According to r2SCAN meta-GGA, sodium cobalt oxide (Na3Co2O4) [Cmcm, #63] has a maximum spin magnetic moment on a single atom of 1.490 Bohr magnetons.

According to HSE06 hybrid DFT, cubic barium titanium oxide [Pm-3m, #221] (started as Pmmm) has a calculated energy band gap of 3.15 eV. Measurements on BaTiO3 (Pm-3m) find a band gap of 3.41 eV (thermal gap from high-temperature equilibrium conductivity (above 600 C), conductivity minimum vs PO2).

According to HSEsol, sodium disilicate [P4/mmm, #123] (+1% biaxial strain in the (100) plane, other dimensions held) has a calculated energy band gap of 2.68 eV.

According to PBE+D3(BJ), WMoSe2Te2 [P-6m2, #187] (-0.75% biaxial strain in the (0001) plane) (remark: doubtful) has a ⟨ε∞⟩ of 16.79 and a long-wavelength index of refraction (isotropic average) of 4.097.

According to r2SCAN meta-GGA, Ta2VC3 [C2/c] (+2.25% shear strain between [100] and [010]) has a calculated energy band gap of 0.00 eV.

According to PET-OMat-S (machine-learned potential), a 2D sheet of NiClI has a frequency of the lowest Γ-point optical mode (negative values denote imaginary frequencies) of 105.2 cm^-1.

According to WC, yttrium aluminum nitride (YAlN2) [P-4m2, #115] has a harmonic mean of the directional hole effective masses of 1.145 m_0.

At the rSCAN level, ordered W0.25Mo0.75S2 [Pmm2, #25] (+1% biaxial strain in the (010) plane) shows an electron effective mass of 0.63 m_0.

At the DFT (PBEsol) level, gadolinium yttrium oxide (Gd2YO2) [I4/mmm, #139] shows a formation energy per atom of -2.20 eV atom⁻¹.

According to HSE06@PBE, BiSbS3 [Cm, #8] has a calculated energy band gap of 1.18 eV.

At the DFT-LDA level, potassium scandium titanium oxide (KScTi2O6) [Amm2, #38] shows a harmonic mean of the directional hole effective masses of 1.661 m_0.

According to GFN1-xTB (tight binding), Ti2CN [R-3m, #166] (-1.2% uniaxial strain along [1-100]) has an energy relative to the unstrained structure of 1.283 meV/atom and a uniaxial stress σ (positive in tension) of -3.909 GPa.

According to DFT (PBE), a 2D sheet of tungsten hafnium sulfide (WHfS4) has a WF of 6.02 eV.

At the DFT (PBE) level, trigonal Te [P3121] (-2.25% uniaxial strain along [11-20], other dimensions held) (remark: doubtful: the gap is so narrow that the bands may be crossed or inverted) shows a calculated smallest direct gap of 0.151 eV. When unstrained Te (trigonal, P3121) is measured, the band gap is 0.32 eV (quoted from earlier literature).

At the PBE+D3(BJ) level, Se5O [C2, #5] shows a formation energy per atom of -0.03 eV atom⁻¹.

According to revPBE, scandium gallium aluminum nitride (ScGaAlN3) [Imm2, #44] has a cell volume per atom of 10.1 Å^3/atom.

At the DFT (PBE) level, CdZnSSe [P3m1, #156] (+3.38% shear strain between [0001] and [11-20]) shows an energy relative to the unstrained structure of 1.570 meV/atom and a shear stress τ of 0.599 GPa.

At the DFT (PBEsol) level, SrPbAsI [Pmm2, #25] shows a cell parameter a of 4.329 Å, a unit-cell parameter b of 5.101 Å, a lattice parameter c of 8.090 Å, a mass per unit volume of 4.616 g/cm^3, an average distance from each atom to its closest neighbor of 2.931 Å and a shortest I–X distance (X in the first shell) of 3.174 Å.

At the DFT (PBE) level, phase III potassium nitrate (+3% uniaxial strain along [1-100]) shows a static dielectric constant ε0 of 5.2. Measurements on unstrained KNO3 (niter, Pnma) find a static permittivity of 5.

At the WC level, MgCdZnS3 [P3m1] shows a formation energy per atom of -0.94 eV atom⁻¹.

At the DFT-LDA level, a 2D sheet of gallium(II) selenide shows an electron affinity of 3.77 eV.

At the PBE+U level, V4Ni2O9F3 [Amm2, #38] shows a maximum spin magnetic moment on a single atom of 1.790 Bohr magnetons.

According to DFT (PBE), tungsten phosphide [P-6m2, #187] (+3% biaxial strain in the (0001) plane) has a frequency of the lowest Γ-point optical mode (negative values denote imaginary frequencies) of 357.5 cm^-1.

According to DFT-LDA, TiPtSiGe [Pmc2_1, #26] has a calculated energy band gap of 0.00 eV.